Calculations on hexagonal tungsten(IV) selenide (WSe2) [No. 187] with r²SCAN yield an ordinary refractive index of 3.738 and a nc of 2.346. As measured, WSe2 (P63/mmc) has a refractive index of 3.99 (at 1550 nm, in the basal plane, spectroscopic ellipsometry) and a refractive index of 4.5 (at 589 nm, only one index listed).

With HSE06+SOC, we obtain for p-type conduction in monoclinic Sn2AgYSe4 [No. 10] a S (600 K, doping 1e+18 cm⁻³) of 627 μV/K, a S (600 K, doping 1e+19 cm⁻³) of 429 μV/K, a S (600 K, doping 1e+20 cm⁻³) of 238 μV/K and a S (600 K, doping 1e+21 cm⁻³) of 78 μV/K.